DFT results

Ge5Si2C3 (R3m), +2.4% shear strain between [0001] and [11-20]
functional: PBE
density of states within about 0.2 eV of the Fermi level: 0.185 states/eV per atom
energy relative to the unstrained cell: 1.287 meV/atom
shear stress: 0.978 GPa

Ge3Si (P3m1)
functional: GW (G0W0 from PBEsol)
calculated smallest direct gap: 0.805 eV

FeCo2Ni (P4/mmm)
functional: r2SCAN
magnetic moment: 1.74 μB/atom

cubic perovskite LaAlO3
functional: PBE
calculated band gap: 3.49 eV
expt.: LaAlO3 (R-3c): band gap 5.6 eV (single crystal, optical measurement)

PbFI, sheet, +0.75% biaxial strain in its plane
functional: PBE
calculated smallest direct gap: 2.672 eV

ordered Ta0.5Nb0.5Al3 (Cmmm), (010) biaxial strain, ε = -2.25%
functional: WC
volume: 15.1 Å³/atom

Li2 O2 Pd1 (Immm)
functional: PBEsol
bulk modulus: 100 GPa

Al1 In2 Sb3 (Imm2), same cell size and shape as Ga2AlSb3
functional: PBE
remark: doubtful
electron effective mass: 0.30 m_e

Cd1 S3 Zn2 (P3m1), (0001) biaxial strain, ε = -1.6%
functional: Stillinger-Weber (force field)
energy relative to the unstrained cell: 4.794 meV/atom
mean in-plane stress, positive in tension: -2.156 GPa

Co1 Rh1 (R-3m)
functional: PBE
density of states within about 0.2 eV of the Fermi level: 1.488 states/eV per atom
mean Fermi velocity: 3.465 10⁵ m/s
spin polarisation near the Fermi level: -30.75 %
largest spin moment on one atom: 1.868 μB

As1 Ga3 In1 N3 (P3m1)
functional: r2SCAN+rVV10
density of states within about 0.2 eV of the Fermi level: 0.071 states/eV per atom

InAlSb2 (R-3m)
functional: PBE
volume: 26.5 Å³/atom